| formula | symmetry | system | functional | result | experiment |
|---|---|---|---|---|---|
| Ti8Si5Ge3 | Pm | - | GGA-PBEsol | heat of formation -0.59 eV atom⁻¹ | - |
| La2TiBiO6 | P4/mmm | - | PET-OMat-S (machine-learned potential) | lowest zone-center optical phonon frequency (negative if imaginary) -248.8 1/cm | - |
| Sr3Zr2O7 | I4/mmm | - | r²SCAN | computed band-gap energy 3.76 eV | - |
| TiVC2 | R-3m | -1% biaxial strain in the (11-20) plane | GGA-PBE | mean density of states in a window of roughly ±0.2 eV centred on E_F 0.412 states/eV per atom; average v_F 4.100 10⁵ m/s; strain energy E_s 3.806 meV per atom; ⟨σ_∥⟩ (tension positive) -6.375 GPa | - |
| rocksalt CsCl | Fm-3m | - | GGA-PBE | cell volume per atom 44.3 Å^3/atom | volume 43.24 Å³/atom (diffraction) |
| Ti3NbC4 | P-43m | -2% axial strain in the [110] direction | r²SCAN | mean density of states in a window of roughly ±0.2 eV centred on E_F 0.386 states/eV per atom | - |
| InSc5N6 | Cm | - | r²SCAN | cell volume per atom 13.7 Å^3/atom | - |
| Mo3CrS4Se4 | P3m1 | -0.8% axial strain in the [11-20] direction | rVV10 | strain energy E_s 0.697 meV per atom; uniaxial stress σ (positive in tension) -1.399 GPa | - |